First-principles data

| Formula | Space group | System | Method | Result | experimental value |
|---|---|---|---|---|---|
| C15 ZrCr2 | Fd-3m | - | SevenNet-l3i5 (machine-learned potential) | V/N 15.2 Å³/atom | volume = 15.65 Å³/atom (diffraction) |
| Al2B4N3P3 | C222 | - | TM | theoretical E_gap 0.40 eV | - |
| B2PSb | R3m | - | DFT-r2SCAN | theoretical direct band gap 1.194 eV | - |
| Ga5PAsSb3 | R3m | -0.8% biaxial strain in the (10-10) plane | PET-OMAD-S (machine-learned potential) | V/N 25.3 Å³/atom | - |
| Mo6PtRh | Pm-3 | - | DFT (LDA) | DOS within ~0.2 eV of E_F 1.179 states/eV per atom | - |
| AgAu3Al4 | I4mm | - | optB88-vdW | theoretical E_gap 0.00 eV | - |
| Ru2GaAl | Fm-3m | on the lattice of Co2GaAl | DFT (LDA) | lowest ω_opt(Γ) (< 0 if imaginary) 256.5 cm⁻¹ | - |
| AlGaS2Te | Cc | - | r2SCAN+D4 | static k value 8.0 | - |
| marcasite-type nickel diantimonide | - | - | mBEEF | DOS within ~0.2 eV of E_F 0.411 states/eV per atom | - |
| HfZrTi2As2 | I4mm | - | TPSS | DOS within ~0.2 eV of E_F 0.507 states/eV per atom | - |
| BaSrCaB2O6 | Cm | - | r2SCAN+D3(BJ) | theoretical direct band gap 4.678 eV | - |
| dimolybdenum nitride | P63/mmc | - | HSEsol | DOS within ~0.2 eV of E_F 0.509 states/eV per atom | - |